{"compound": "Sn2WMoS8", "space_group": "Pmm2", "method": "DFT-PBE", "remark": "doubtful: it includes the strain energy of another functional's geometry", "ΔHf [eV atom⁻¹]": -0.27}
{"compound": "VMnNi6", "space_group": "Pmm2", "method": "SevenNet-0 (machine-learned potential)", "ΔHf [eV atom⁻¹]": -0.18}
{"compound": "TiRhAl2", "space_group": "Pmc21", "method": "DFT (LDA)", "density of electronic states g(E) within roughly 0.2 eV on either side of the Fermi level [states/eV per atom]": 0.841}
{"compound": "ZnTiBi2", "space_group": "P3m1", "system": "(0001) in-plane biaxial strain of -1.2%", "method": "DFT-PBE", "lattice parameter a [Å]": 4.324, "c-axis lattice parameter [Å]": 7.542, "D_calc [g/cc]": 7.222, "average nearest-neighbor distance ⟨dNN⟩ [Å]": 2.797, "smallest first-neighbour distance of zinc [Å]": 2.805, "maximum first-shell bond length around zinc [Å]": 2.915}
{"compound": "WSeTe", "system": "atomically thin sheet", "method": "DFT-r2SCAN", "remark": "doubtful", "EA [eV]": 3.27}
{"compound": "Si6C5Ge", "space_group": "Cm", "system": "under uniaxial strain of +1.6% in the [001] direction", "method": "CHGNet 0.3.0 (machine-learned potential)", "V/N [A^3/atom]": 11.9}
{"compound": "TaGe2Sb", "space_group": "R3m", "system": "(0001) in-plane biaxial strain of +2%", "method": "DFT-r2SCAN", "V/N [A^3/atom]": 21.4}
{"compound": "B2PN", "space_group": "P-4m2", "system": "(001) in-plane biaxial strain of -1.6%", "method": "DFT-PBEsol", "E_strained − E_unstrained [meV per atom]": 7.289, "avg. in-plane stress (+ = tension) [GPa]": -8.477}
{"compound": "SnSi3", "space_group": "P-4m2", "system": "fixed GeSi3 cell", "method": "DFT-PBE", "average nearest-neighbor distance ⟨dNN⟩ [Å]": 2.360, "average of the 4 shortest interatomic distances from the Sn site [Å]": 2.488}
{"compound": "Hg2SSe", "space_group": "P3m1", "method": "Stillinger-Weber (force field)", "min. optical phonon freq. at Γ (imag. as negative) [cm^-1]": 23.90}
{"compound": "In4P3As", "space_group": "Amm2", "method": "DFT-r2SCAN", "ΔHf [eV atom⁻¹]": -0.37}
{"compound": "Tl2ClI", "space_group": "P4/mmm", "method": "DFT-PBE", "hole eff. mass (directional harmonic avg.) [mₑ]": 0.360, "modulus of rigidity (Hill average) [GPa]": 6.44, "VRH Young's modulus [GPa]": 16.99, "C11 [GPa]": 24.22, "C12 [GPa]": 16.28}
{"compound": "CrMoN2", "space_group": "Cm", "method": "SevenNet-l3i5 (machine-learned potential)", "remark": "without LO-TO splitting", "highest-frequency Γ mode without LO–TO splitting [cm^-1]": 699}
{"compound": "Li2RhScO4", "space_group": "P-3m1", "method": "MACE-MPA-0 (machine-learned potential)", "V/N [A^3/atom]": 12.6}
{"compound": "AuCd-type MoIr", "system": "under uniaxial strain of +1% in the [010] direction", "method": "DFT-PBEsol", "V/N [A^3/atom]": 14.6, "observed": "unstrained MoIr (Pmma): volume = 14.64 Å³/atom (diffraction)"}
{"compound": "InGaAsSb", "space_group": "Pmm2", "system": "under uniaxial strain of -1.5% in the [010] direction", "method": "BLYP", "V/N [A^3/atom]": 31.8}